{"formula": "CrCu₂GaO₄", "sg": "P-3m1, No. 164", "case": "spins up-up-down", "xc": "r2SCAN", "magnetic moment [μB per atom]": 0.12}
{"formula": "Ge₃Ni₂RhSc₃", "sg": "Amm2, No. 38", "case": "+2.25% shear strain between [001] and [010]", "xc": "PBEsol", "density of states within about 0.2 eV of the Fermi level [states/eV per atom]": 0.499, "energy relative to the unstrained cell [meV/atom]": 1.938, "shear stress [GPa]": 1.790}
{"formula": "CoGa₃Ge₂Sc₃", "sg": "P-62m, No. 189", "xc": "MACE-MPA-0 (machine-learned potential)", "elastic constant C44 [GPa]": 75.62, "Poisson's ratio (Hill average)": 0.272, "longitudinal speed of sound in a polycrystal [km/s]": 5.344, "transverse speed of sound in a polycrystal [km/s]": 2.990, "elastic Debye temperature [K]": 385.7}
{"formula": "CeCu₂Si₂", "sg": "I4/mmm, No. 139", "case": "at 12 GPa", "xc": "r2SCAN", "lattice constant a [Å]": 3.955, "lattice constant c [Å]": 9.505, "density [g/cm³]": 7.223, "mean distance to the nearest neighbour [Å]": 2.454, "shortest distance from Cu to its first shell of neighbours [Å]": 2.328, "longest distance from Cu to its first shell of neighbours [Å]": 2.328, "experiment": "CeCu2Si2 (ThCr2Si2 type, I4/mmm) at ambient pressure: a = 4.1, c = 9.94 Å"}
{"formula": "AlNi", "sg": "P2₁3, No. 198", "xc": "r2SCAN-L", "volume [Å³ per atom]": 12.1, "experiment": "AlNi (Pm-3m): volume = 11.96 Å³/atom (diffraction)"}
{"formula": "AlCNi₂Ru", "sg": "P4/mmm, No. 123", "xc": "RPA@PBEsol", "remark": "doubtful: it includes the strain energy of another functional's geometry", "formation energy [eV per atom]": -0.15}
{"formula": "MnPd₆V", "sg": "P4/mmm, No. 123", "case": "at 10 GPa", "xc": "r2SCAN", "magnetic moment [μB per atom]": 0.64}
{"formula": "Ba₃Sn₅", "sg": "Cmcm, No. 63", "case": "+1% biaxial strain in the (001) plane", "xc": "SG4", "volume [Å³ per atom]": 33.9, "experiment": "unstrained Ba3Sn5 (Cmcm): volume = 34.51 Å³/atom (diffraction)"}